CdMg2ZnO4 (space group Pm) by HSE06@PBE => calculated energy band gap 2.97 eV
InAlN2 (space group Pmn21, orthorhombic) by PBEsol => calculated energy band gap 0.96 eV [measured: Al0.5In0.5N (alloy, wurtzite, P63mc): optical gap = 2.56 eV (film, sputtered on sapphire, degenerate n-type 10^20-10^21 cm-3, Burstein-Moss shifted)]
OsP2 (space group Pnnm, orthorhombic), on the lattice of OsAs2 by HSE06 => calculated energy band gap 1.23 eV [measured: unstrained OsP2 (Pnnm): optical gap = 1.2 eV (ceramic, 298 K, diffuse reflectance)]
W2O5 (space group Cmmm, orthorhombic), +1% biaxial strain in the (001) plane by rev-vdW-DF2 => calculated energy band gap 0.00 eV
YGa2AlN4 (space group Pm), +1.6% uniaxial strain along [100] by LDA => calculated energy band gap 1.43 eV
SnSi7 (space group P-43m, cubic) by GW (G0W0@PBEsol) => calculated energy band gap 0.61 eV
Ni3B (space group Pnma), at 6 GPa by PBEsol => calculated energy band gap 0.00 eV [measured: Ni3B (Pnma) at ambient pressure: band gap = 0 eV (a metal, no gap)]
4H-ZnSe, +2.4% biaxial strain in the (0001) plane by PBE0@PBE => calculated energy band gap 2.90 eV [measured: unstrained ZnSe (F-43m): band gap = 2.67 eV (300 K, direct)]
SnSi5C6 (space group P3m1, trigonal), -3.6% biaxial strain in the (10-10) plane by PW91 => calculated energy band gap 0.35 eV
InGa5P6 (space group P3m1, trigonal), +3.6% shear strain between [1-100] and [11-20] by LDA => calculated energy band gap 0.64 eV
Na2La2Sn3O10 (space group I4/mmm, tetragonal) by B3LYP => calculated energy band gap 3.79 eV
3R-CuYO2, +6.75% shear strain between [0001] and [1-100] by GLLB-SC => calculated energy band gap 4.90 eV [measured: unstrained CuYO2 (phase not stated): optical gap = 3.5 eV]
CdZnS2 (space group P-4m2, tetragonal), -0.5% biaxial strain in the (110) plane by GW (G0W0@PBE) => calculated energy band gap 2.20 eV
MgIr2O4 (space group Fd-3m, cubic) by HSE06@PBE => calculated energy band gap 2.73 eV
WMoS4 (space group Pm, monoclinic), +0.5% biaxial strain in the (001) plane by GW (G0W0@PBE) => calculated energy band gap 1.23 eV [measured: unstrained WMoS4 (alloy, P63/mmc): band gap = 1.4 eV (photoluminescence at ambient conditions)]
TlCl (space group Fm-3m) by GW (G0W0@PBE) => calculated energy band gap 3.94 eV [measured: TlCl (cubic, Pm-3m): band gap = 3.2 eV]
CaMg2Bi2 (space group P-3m1) by PBE0@PBE => calculated energy band gap 1.57 eV
LiNbO3-type MgSiO3, -1.2% biaxial strain in the (0001) plane by WC => calculated energy band gap 5.25 eV [measured: unstrained MgSiO3 (enstatite, Pbca): band gap = 8.8 eV (300 K, normal-incidence specular reflectance)]
SnPbSeTe (space group Pmn21, orthorhombic), at 3 GPa by PBE => calculated energy band gap 0.29 eV
Al2PAs (space group R3m, rhombohedral), at 4 GPa by LAK => calculated energy band gap 2.05 eV
NbMo (space group Cmmm, orthorhombic), +1.5% shear strain between [010] and [100] by WC => calculated energy band gap 0.00 eV
YInN2 (space group P3m1, trigonal) by HSEsol => calculated energy band gap 1.50 eV
WMoO6 (space group P4mm, tetragonal), +2% biaxial strain in the (001) plane, other dimensions held by PBE => calculated energy band gap 0.15 eV
RbYTiO4 (space group I4mm), on the lattice of RbLaTiO4 by HSE06 => calculated energy band gap 3.73 eV
HfTaNb2N4 (space group P3m1), on the lattice of TiTaNb2N4 by LAK => calculated energy band gap 0.00 eV
LaScSi2O7 (space group C2, monoclinic), at 4 GPa by PBEsol => calculated energy band gap 4.81 eV
C (space group R-3m, rhombohedral), +1.6% biaxial strain in the (0001) plane by HSE06 => calculated energy band gap 0.00 eV [measured: unstrained C (diamond, Fd-3m): band gap = 5.4 eV (0 K)]
Ge9Si (space group R3m), -1.5% biaxial strain in the (0001) plane, other dimensions held by PBE0 (remark: doubtful: the k-mesh, or the interpolation on it, may be too coarse) => calculated energy band gap 1.51 eV
CoPt2NiSi4 (space group Pm, monoclinic), on the lattice of CoPt2NiGe4 by PBEsol => calculated energy band gap 0.00 eV
zinc-blende GaN, +3% biaxial strain in the (001) plane by r2SCAN => calculated energy band gap 1.82 eV [measured: unstrained GaN (cubic, F-43m): band gap = 3.3 eV]
Ba2LaTaO6 (space group C2/m, monoclinic) by r2SCAN+rVV10 => calculated energy band gap 4.06 eV
MoB2 (space group P63/mmc), +2.25% uniaxial strain along [1-100] by LAK => calculated energy band gap 0.00 eV [measured: unstrained MoB2 (phase not stated): band gap = 0 eV (a metal, no gap)]